Sc₂Se₃ (No. 166) by PBE+D3(BJ) -> volume 23 Å³ per atom
TiPtSe₄ (No. 12) by rev-vdW-DF2 -> volume 22 Å³ per atom
Ti2Pt2GeSi (P-4m2), +0.75% biaxial strain in the (001) plane by GGA-PBEsol -> volume 17 Å³ per atom
CrVO₄ (No. 113) by PET-OMat-S (machine-learned potential) -> volume 10 Å³ per atom; vs observed: CrVO4 (Cmcm): volume 11.38 Å³/atom (diffraction)
CdZnO2 (P63mc) by GGA-PBE -> volume 15 Å³ per atom
InGaO3 (R3c) by PET-MAD-S 1.6+D3(BJ) (machine-learned potential) -> volume 11 Å³ per atom; vs observed: InGaO3 (P63/mmc): volume 11.42 Å³/atom (diffraction)
K2HN (R3m) by r2SCAN+rVV10 -> volume 20 Å³ per atom
SnHfSi₂O₈ (No. 65) by r2SCAN meta-GGA -> volume 10 Å³ per atom
Ba₂ZrNbO₆ (No. 123), P4mm starting geometry by r2SCAN meta-GGA -> volume 14 Å³ per atom
CaZn₃O₄ (No. 160) by rigid-ion Morse (force field) -> volume 13 Å³ per atom
Mg₆O₅S (No. 10) by MACE-MPA-0 (machine-learned potential) -> volume 11 Å³ per atom
C (No. 227), ε_[001] = -1%, uniaxial by DFT-LDA -> volume 5 Å³ per atom; vs observed: unstrained C (Fd-3m): volume 5.67 Å³/atom (303 K, diffraction)
B2 HfRu (No. 221) by WC -> volume 17 Å³ per atom; vs observed: volume 16.90 Å³/atom (diffraction)
HfGeO4 (I41/a), -1% uniaxial strain along [100] by PET-OMat-S (machine-learned potential) -> volume 11 Å³ per atom; vs observed: unstrained HfGeO4 (I41/a): volume 10.34 Å³/atom (diffraction)
ordered In₀.₅Ga₀.₅Te (No. 23) by GGA-PBE -> volume 31 Å³ per atom
BaAl₂SnO₆ (No. 155), 6 GPa by MACE-MPA-0 (machine-learned potential) -> volume 11 Å³ per atom